rhombohedral HfZr2Nb2N5 (space group R3m, rhombohedral) (+1% uniaxial strain along [0001]) was studied in DFT-r2SCAN, where its unit cell dimension a equals 3.176 Å, its c-axis length equals 39.34 Å, its ρ_calc equals 8.941 g/cc, its average distance from each atom to its closest neighbor equals 2.240 Å, its min. Zr–1NN distance equals 2.258 Å and its longest Zr bond length in the first coordination shell equals 2.311 Å.
Within DFT-r2SCAN, trigonal GeTiO4 (space group P312, trigonal) (+0.5% biaxial strain in the (0001) plane) is found to have a calculated bandgap energy of 4.45 eV.
Within EDIP (force field), Si (space group Ia-3) (at 3 GPa) (remark: without LO-TO splitting) is found to have a highest phonon wavenumber at q = 0 (without LO–TO splitting) of 550 cm⁻¹. In experiments on Si (Fd-3m) at ambient pressure, the highest zone-centre phonon is 520 cm⁻¹ (Raman scattering).
tetragonal NaLaZr2O6 (space group I-42m, tetragonal) was studied in SevenNet-l3i5+D3(BJ) (machine-learned potential) (remark: without LO-TO splitting), where its highest phonon wavenumber at q = 0 (without LO–TO splitting) equals 804 cm⁻¹.
Within DFT-PBE, tetragonal PbZrO2Se (space group P4/mmm, tetragonal) (at 5 GPa) is found to have a calculated bandgap energy of 0.95 eV.
Within PET-OMAD-S (machine-learned potential), AgAl (space group R-3m) (+1.2% biaxial strain in the (0001) plane) is found to have a mean atomic volume of 16.4 Å3/atom.
Within r2SCAN+D4, K3NaTe2O6 (space group P-3) (-2.4% biaxial strain in the (0001) plane) is found to have a directionally averaged hole effective mass (harmonic mean) of 2.154 m_e, an E(ε) − E(0) of 7.071 meV per atom and an average in-plane stress (tensile positive) of -2.417 GPa.
rhombohedral LiMg2Mn3O8 (space group R3m, rhombohedral) was studied in DFT-PBEsol, where its unit cell dimension a equals 5.728 Å, its c-axis length equals 14.51 Å, its ρ_calc equals 4.210 g/cc and its average distance from each atom to its closest neighbor equals 1.920 Å.
Within PET-OMat-S (machine-learned potential), tetragonal manganese aluminum (MnAl) (space group P4/mmm, tetragonal) is found to have a mean atomic volume of 13.3 Å3/atom.
Within DFT-PBE, tetragonal Ca2AuInO4 (space group P4/mmm, tetragonal) (on the lattice of Ca2AuGaO4) is found to have a calculated bandgap energy of 0.00 eV.
Within DFT-PBEsol, tetragonal Pb2HfTiO6 (space group P4mm, tetragonal) (+0.8% biaxial strain in the (110) plane) is found to have a mean atomic volume of 13.4 Å3/atom.
Within DFT-PBE, orthorhombic HfWO5 (space group Pmn21, orthorhombic) (+1% biaxial strain in the (100) plane) is found to have a directionally averaged hole effective mass (harmonic mean) of 1.582 m_e, an E(ε) − E(0) of 2.460 meV per atom and an average in-plane stress (tensile positive) of 2.941 GPa.
trigonal InGa3Se3S (space group P3m1, trigonal) (+4.5% uniaxial strain along [1-100], other dimensions held) was studied in PBE+D3(BJ), where its E(ε) − E(0) equals 12.43 meV per atom and its uniaxial stress (tension positive) equals 3.427 GPa.
Within DFT-PBEsol, GaP (space group R-3m) (+2.4% biaxial strain in the (0001) plane) is found to have a mean atomic volume of 21.0 Å3/atom. Experiment gives unstrained GaP (F-43m) a volume of 20.24 Å³/atom (diffraction).
TiSi5N8 (space group F-43m) was studied in DFT-PBEsol (remark: without LO-TO splitting), where its highest phonon wavenumber at q = 0 (without LO–TO splitting) equals 983 cm⁻¹.
Within r2SCAN+D4, hexagonal actinium bromide (AcBr3) (space group P63/m, hexagonal) is found to have a mean atomic volume of 33.3 Å3/atom. In the lab, AcBr3 (P63/m) shows a volume of 33.06 Å³/atom (diffraction).
Within DFT (LDA), monoclinic TaVS5 (space group Pm, monoclinic) (at 12 GPa) is found to have a N(E) within ~0.2 eV of EF of 0.591 states/eV per atom.
Zr3Sn3N8 (space group R3) was studied in MACE-MPA-0 (machine-learned potential), where its compression modulus equals 95 GPa.
Within DFT (LDA), monoclinic ordered NiGe0.5Si0.5 (space group P21, monoclinic) is found to have a N(E) within ~0.2 eV of EF of 0.365 states/eV per atom.
Ba2ZrSnO6 (space group P4/mmm) was studied in WC, where its mean atomic volume equals 14.5 Å3/atom.
B2NP (space group P-6m2) was studied in PET-OMat-S (machine-learned potential) (remark: doubtful: it includes the strain energy of another functional's geometry), where its ΔEf equals 0.13 eV atom⁻¹.
wurtzite zinc oxide was studied in HSE06@PBE, where its calculated bandgap energy equals 2.58 eV. Experiment gives it a band gap of 3.4 eV (298 K).
trigonal PbSiCSn (space group P3m1, trigonal) was studied in SevenNet-l3i5 (machine-learned potential), where its mean atomic volume equals 22.7 Å3/atom.
Within vdW-DF-C09, orthorhombic TiTa2Al9 (space group Fmmm, orthorhombic) (remark: doubtful: it includes the strain energy of another functional's geometry) is found to have a ΔEf of -0.34 eV atom⁻¹.